First-principles data

Na2BaCuGaSi3 (Pmn21), neutral Cu vacancy by r²SCAN -> change in total cell magnetization due to one vacancy 0.00 μB
TiTe2 (P-3c1) by r2SCAN+rVV10 -> mass density 5.79 g/cc, energy relative to competing phases 23 meV/atom, cohesive energy 4.12 eV atom⁻¹, total DOS at the Fermi energy 0.44 per eV per atom; vs experimental value: TiTe2 (CdI2 type, P-3m1): density = 6.26 g/cm³ (X-ray diffraction); TiTe2 (P-3m1): cohesive energy = 3.84 eV per atom (heats of formation)
TlGeAsO6 (P312) by r2SCAN+rVV10 -> mean atomic volume 11 Å^3/atom
ZrTiMoO7 (P21/c) by r2SCAN+rVV10 -> magnetic moment 0.0 μB per atom
CuN2O6 (Pmn21) by r2SCAN+U+rVV10 -> bulk modulus K 19 GPa
Sr3Nb4O12 (Pnma), (100) surface by RPBE -> adsorption energy of atomic hydrogen at the GGA-RPBE level -0.66 eV
GeSiO4 (I41md) by r²SCAN -> self-trapping energy for holes 0.06 eV, STH level depth 0.90 eV
InKTe2 (R-3m) by HSE -> calculated band gap 0.9 eV
InAg2Te3 (Imm2) by r²SCAN -> shear modulus of elasticity 9 GPa, E-modulus 26 GPa
NbLiSeS (Pnma) by r2SCAN+rVV10 -> bulk modulus K 82 GPa
Ni3P (I-4) by r²SCAN -> mean atomic volume 11 Å^3/atom; vs experimental value: volume = 10.98 Å³/atom (diffraction)
Ca2AlNbO6 (P21/c), (110) surface by r²SCAN -> IP 5.4 eV
paratellurite (TeO2) by r²SCAN -> calculated direct band gap 3.50 eV; vs experimental value: smallest direct gap = 3.79 eV (alpha-TeO2 (paratellurite), powder, diffuse reflectance spectroscopy)
LaB3O6 (C2/c) by r²SCAN -> mass density 4.20 g/cc, energy relative to competing phases 7 meV/atom, cohesive energy 6.93 eV atom⁻¹; vs experimental value: density = 4.219 g/cm³ (single crystal, calculated from X-ray cell)
Ga2Os5Si6 (I4122), (1 1 4) surface by r2SCAN+rVV10 (remark: perhaps lowered by a distortion) -> γ_surf 2.4 J/m²
KNi2O4 (P21/m) by r2SCAN+U (remark: the magnetic order is undecided) -> magnetic moment 0.1 μB per atom
TaGaCs2Se4S (C2/m) by DD-r2SCANH with spin-orbit coupling -> lowest direct band-to-band transition energy minus band gap in DD-r2SCANH 0.00 eV
Ac3BiS3 (R3c) by r2SCAN+rVV10 -> magnetic moment 0.0 μB per atom
MgBe3TeSe3 (P63mc) by r2SCAN+rVV10 -> magnetic moment 0.0 μB per atom
Cd3Li2S4 (P42/nmc) by r2SCAN+rVV10 -> magnetic moment 0.0 μB per atom
Ag2Sr3As3 (Cmcm) by r²SCAN -> magnetic moment 0.0 μB per atom
Cs16Ag7Bi8InBr48 (R-3) by HSE -> magnetic moment 0.0 μB per atom
Tl2CS3 (C2/c), (2 0 -1) surface by r2SCAN+rVV10 -> γ_surf 0.3 J/m²
CdMgCa2S4 (P2/m), (1 1 1) surface by r2SCAN+rVV10 -> IP 5.3 eV